Simulation summary

Ge2Si5C [P3m1], at 12 GPa | GFN1-xTB (tight binding) | mean density of states in a window of roughly ±0.2 eV centred on E$_{F}$ 0.111 states/eV per atom
Ag$_{5}$Te$_{2}$Cl [C2/m] | HSE06 hybrid DFT | average volume per atom 27.1 Å^3/atom [experiment: Ag5Te2Cl (P21/c): volume = 22.66 Å³/atom (diffraction)]
ordered GeSe$_{0.5}$Te$_{0.5}$ [P2$_{1}$/m], [100]–[010] shear strain: +1.12% | rSCAN | calculated bandgap 0.34 eV
Nb2Pt [I4/mcm] | r2SCAN meta-GGA | average volume per atom 17.7 Å^3/atom